First-principles data

## alpha-zirconium, (11$\bar{2}$0)-oriented surface, 4.8 Å film
PBEsol results
E$_{vac}$ − E$_{F}$: 2.58 eV
observed: Zr (P63/mmc): work function = 4.05 eV (photoelectric measurement)

## Ba1 I1 P1 [Cc, no. 9], (010)-oriented surface, 10.2 Å film
PBE results
remark: doubtful: the cells may differ in a second way, such as a distortion that only some of them made, so their differences needn't come from the stated change
E$_{vac}$ − E$_{F}$: 4.20 eV

## Ge2 Ni1 Zr1 [Pmn2$_{1}$, no. 31], (100)-oriented surface, 7.9 Å film
PBEsol results
E$_{vac}$ − E$_{F}$: 4.16 eV

## hafnium digermanide [Cmcm, no. 63], (001)-oriented surface, 5.6 Å film
r2SCAN results
E$_{vac}$ − E$_{F}$: 4.30 eV

## Co1 Ni2 Si6 [P$\bar{3}$m1, no. 164], (10$\bar{1}$0)-oriented surface, 6.6 Å film
vdW-DF results
E$_{vac}$ − E$_{F}$: 4.73 eV

## Au1 Mg3 [P6$_{3}$/mmc, no. 194], (0001)-oriented surface, 8.6 Å film
LDA+SOC results
E$_{vac}$ − E$_{F}$: 3.37 eV

## Ge3 La1 Rh1 [I4mm, no. 107], (100)-oriented surface, 8.9 Å film
LDA results
E$_{vac}$ − E$_{F}$: 4.34 eV

## Co2NiSi6 [I4/mmm], (100) surface, 3.8 Å film
r2SCAN results
E$_{vac}$ − E$_{F}$: 4.80 eV

## Ge1 S2 Sn1, Al substitutional on Sn (AlSn) in a sheet, 12.5% Al
LDA results
remark: doubtful
E$_{vac}$ − E$_{F}$: 4.20 eV

## Ag1 Al3 La1 [I4mm, no. 107], (100)-oriented surface, 6.6 Å film
PBE results
E$_{vac}$ − E$_{F}$: 3.69 eV

## copper(II) oxide [P4$_{2}$/mmc, no. 131], (101)-oriented surface, 5.1 Å film
PBE results
E$_{vac}$ − E$_{F}$: 5.57 eV
observed: CuO (tenorite, C2/c): work function = 5.3 eV

## marcasite-type RuAs2 [Pnnm], (100) surface, 13.7 Å film
AM05 results
E$_{vac}$ − E$_{F}$: 4.77 eV

## Au1 Pt1 [P$\bar{6}$m2, no. 187], (11$\bar{2}$0)-oriented surface, 6.9 Å film
PBE results
E$_{vac}$ − E$_{F}$: 5.06 eV

## Al4 Cu1, (001) slab, about 12 Å thick ({311} on the underlying cubic axes)
r²SCAN+D3(BJ) results
E$_{vac}$ − E$_{F}$: 4.32 eV

## Al5 Cu1, (001) slab, about 13 Å thick ({111} on the underlying cubic axes), with Ga for the outermost Al
PBEsol results
E$_{vac}$ − E$_{F}$: 4.28 eV

## Br1 C1 Y1 [C2/m, no. 12], atomically thin sheet, 2 layers
r²SCAN+rVV10 results
E$_{vac}$ − E$_{F}$: 4.55 eV

## Ni1 Si1 V1 [F$\bar{4}$3m, no. 216], (110)-oriented surface, 3.9 Å film
PBE results
E$_{vac}$ − E$_{F}$: 4.40 eV

## CoNiSi4 [R-3m], (11-20) surface, 5.7 Å film
PBE results
E$_{vac}$ − E$_{F}$: 4.99 eV

## ZrMoN2 [P-6m2], (11-20) surface, 8.9 Å film
r2SCAN results
E$_{vac}$ − E$_{F}$: 3.73 eV

## LuSi2 [P6/mmm], (11-20) surface, 8.2 Å film
PBEsol results
E$_{vac}$ − E$_{F}$: 4.04 eV

## MoGeSi [P21/m], (010) surface, 5.1 Å film
PBEsol results
E$_{vac}$ − E$_{F}$: 4.69 eV

## vanadium(IV) selenide, As substitutional on Se (As$_{\mathrm{Se}}$) in a sheet, 4.17% As
PW91 results
remark: doubtful
E$_{vac}$ − E$_{F}$: 5.25 eV

## Bi2 Mn1 Te4, Sn substitutional on Bi (SnBi) in a sheet, 25% Sn
PBEsol results
remark: doubtful
E$_{vac}$ − E$_{F}$: 4.49 eV

## Pd1 Pt1 Si2 [Pmn2$_{1}$, no. 31], (100)-oriented surface, 7.1 Å film
PBE results
E$_{vac}$ − E$_{F}$: 4.77 eV